formula & space group & case & method & remark & computed band gap [eV] & measured \\
\hline
Mg₂Au₅Ga & Pbam & - & r²SCAN & - & 0.00 & - \\
MgHg₂Cd₂Te₅ & I-4m2 & - & HSE06+D3 & - & 1.16 & - \\
α-K₂ZnBr₄ & - & - & HSE & - & 4.96 & - \\
BaGa₂As₂ & P2/m & - & HSE & - & 0.51 & - \\
Ba₃Sb₂O₆ & P-1 & - & G0W0 with spin-orbit coupling & - & 4.69 & - \\
Dy₂Ga₂Al & Immm & - & r²SCAN & 4f levels left out & 0.00 & - \\
chalcopyrite MgSiAs₂ & - & - & evGW0 & - & 2.18 & optical gap = 1.83 eV (at an unstated temperature) \\
Cs2(SH)I & P21/m & - & G0W0 with spin-orbit coupling & - & 5.93 & - \\
BaAl₄ & I4/mmm & - & GGA-PBEsol & - & 0.00 & - \\
Ga₂Te₃ & Cc & - & G0W0 with spin-orbit coupling & - & 1.43 & Ga2Te3 (sphalerite, F-43m): band gap = 1.35 eV (298 K) \\
NdTm₃S₆ & P2₁/m & - & HSE & 4f levels left out & 1.79 & - \\
SnBrF & P4/nmm & - & G0W0 with spin-orbit coupling & - & 3.43 & - \\
Pr₂Ti₃O₈Br₂ & Pbcn & - & HSE & 4f levels left out & 4.06 & - \\
YTa(PO₄)₂(SeO₄) & Cc & - & HSE & - & 4.55 & - \\
Cs₇KPd₄I₂₄ & I-42m & without spin polarization & HSEsol & - & 1.38 & - \\
triclinic Mg₂B₂O₅ & - & - & an optimally tuned hybrid & - & 9.28 & - \\